Formula; Symmetry; Case; measured; Theory; Remark; Result
Sr₂HfPbO₆; No. 12; -; -; optB88-vdW; -; average electron effective mass 0.37 m0
ZrTi₂N₃; No. 71; (010) plane strained biaxially by +1%; -; DFT (PBE); -; volume per atom 11 Å³ per atom
gamma-MgH₂; -; input symmetry: Pca21, No. 29; -; DFT-LDA; doubtful: it includes the strain energy of another functional's geometry; energy relative to the rutile phase -2.39 meV/atom
Sc₄In₃N₇; No. 12; +1% axial strain in the [010] direction; -; optB88-vdW; -; average electron effective mass 0.90 m0
ScTaCl₈; No. 3; +4.5% shear deformation between [010] and [100]; -; r2SCANh; -; theoretical minimum vertical band gap 3.121 eV
InGaS3; C2/m; -; InGaS3 (P61): band gap = 2.73 eV (imaging spectroscopic ellipsometry); HSE06@PBE; -; theoretical bandgap energy 1.7 eV
NaLiNbSe₂; No. 156; -; -; DFT-LDA; doubtful: it includes the strain energy of another functional's geometry; formation enthalpy -0.7 eV atom⁻¹
MoSSe; -; sheet, +1% biaxial strain in its plane; -; vdW-DF-cx; -; "orientationally averaged effective hole mass (harmonic average) 2.952 m0; elastic strain energy 2.919 meV/atom; average in-plane stress (tensile positive) 1.518 N/m"
GdLaRu₄Si₄; No. 65; (010) plane strained biaxially by +1%; -; revPBE; -; "near-Fermi-level density of states (DOS, window half-width ≈ 0.2 eV) 0.485 states/eV per atom; spin polarisation near the Fermi level -1.57 %; largest atomic spin magnetic moment 7.125 μ_B"
MnFePd₂; No. 119; -; -; DFT (PBE); -; "near-Fermi-level density of states (DOS, window half-width ≈ 0.2 eV) 0.660 states/eV per atom; mean magnitude of the group velocity on the Fermi surface 3.258 10⁵ m/s; spin polarisation near the Fermi level 44.21 %; largest atomic spin magnetic moment 3.688 μ_B"
InGa₃SeS₃; No. 156; -3% axial strain in the [0001] direction; -; PBEsol+D3(BJ); -; "elastic strain energy 4.108 meV/atom; applied uniaxial stress (σ > 0 for tension) -1.950 GPa"
ordered Sc₀.₅Ga₀.₅N; No. 12; -; -; DFT (PBE); -; ΔE vs. C2 order -4.923 meV/atom
HfN; No. 194; (0001) plane strained biaxially by +0.5%; unstrained HfN (Fm-3m): volume = 11.53 Å³/atom (diffraction); DFT (PBEsol); -; volume per atom 12 Å³ per atom
VOCl; -; 2D sheet, biaxial strain ε∥ = +1%; -; vdW-DF-C09; -; net magnetic moment μ 0.7 μB per atom
La₂TiInO₆; No. 123; -; -; PET-OMat-S (machine-learned potential); -; volume per atom 14 Å³ per atom
fluorite-type MgF₂; No. 225; -; MgF2 (P42/mnm): band gap = 12.4 eV (reflectance); GW (G0W0@PBE); -; theoretical minimum vertical band gap 11.16 eV
AuAgZn₂; No. 225; (001) plane strained biaxially by +0.8%; -; SevenNet-l3i5 (machine-learned potential); -; "elastic strain energy -0.099 meV/atom; average in-plane stress (tensile positive) -0.125 GPa"
HfCl4; P2/c; -1% uniaxial strain along [001]; -; PET-OMAD-S+D3(BJ) (machine-learned potential); -; "elastic strain energy 0.293 meV/atom; applied uniaxial stress (σ > 0 for tension) -0.379 GPa"
Lu₂MnGeTe₅; No. 156; -; -; rev-vdW-DF2; -; volume per atom 29 Å³ per atom
TiPtSi₂; No. 47; -; -; r2SCAN meta-GGA; -; volume per atom 14 Å³ per atom
KMnBi; No. 129; -; -; PET-OMat-S (machine-learned potential); -; "GH 11.30 GPa; Hill-averaged Young's modulus 28.26 GPa; ν (Hill average) 0.251; polycrystalline longitudinal elastic wave velocity vl 2.579 km s⁻¹; transverse acoustic velocity vT in polycrystalline form 1.488 km s⁻¹; ΘD (elastic) 153.5 K"
defect chalcopyrite ZnGa₂Se₄; No. 82; -; -; r2SCAN meta-GGA; -; orientationally averaged effective hole mass (harmonic average) 0.347 m0
ZnSnO₃; No. 155; (0001) plane strained biaxially by -1.2%; -; DFT (PBE); -; average electron effective mass 0.18 m0
GeSi3O8; Immm; +2.25% biaxial strain in the (001) plane; -; HSE06@PBE; -; theoretical bandgap energy 5.3 eV
In3P2As; I-4m2; -; -; r2SCAN+D4; -; average electron effective mass 0.05 m0
NbMoN₂; No. 187; at 10 gigapascals; -; rSCAN; -; near-Fermi-level density of states (DOS, window half-width ≈ 0.2 eV) 0.369 states/eV per atom
PAsO₄; No. 63; -; -; HSEsol; -; theoretical minimum vertical band gap 2.449 eV
SiC; No. 156; -; "SiC (phase not stated): Poisson's ratio = 0.19 (ceramic, sintered), longitudinal speed of sound = 12.2 km/s (ceramic, average over several tests, plate impact tests), transverse speed of sound = 7.27 km/s (approximate), Debye temperature = 1200 K (298 K); SiC (α, P63mc): Vickers hardness = 24 GPa (298 K, approximate value, micro Vickers indentation)"; SevenNet-0 (machine-learned potential); -; "elastic constant C44 106.6 GPa; ν (Hill average) 0.254; HV (empirical estimate) 18.37 GPa; polycrystalline longitudinal elastic wave velocity vl 10.78 km s⁻¹; transverse acoustic velocity vT in polycrystalline form 6.193 km s⁻¹; ΘD (elastic) 935.3 K"
HfSiO4; F-43m; -0.75% biaxial strain in the (001) plane; -; GW (G0W0@PBE); -; theoretical minimum vertical band gap 6.930 eV
Li₄TeSeO₈; No. 38; (001) plane strained biaxially by -3%; -; DFT (PBEsol); -; average electron effective mass 0.67 m0
KPS₃; No. 12; -; -; PET-OMat-S (machine-learned potential); -; softest optical mode frequency at q = 0 (negative if unstable) 40.41 1/cm
InGaSSe; No. 160; (0001) plane strained biaxially by -1.6%; -; PBE+D3(BJ); -; "elastic strain energy 4.370 meV/atom; average in-plane stress (tensile positive) -1.702 GPa"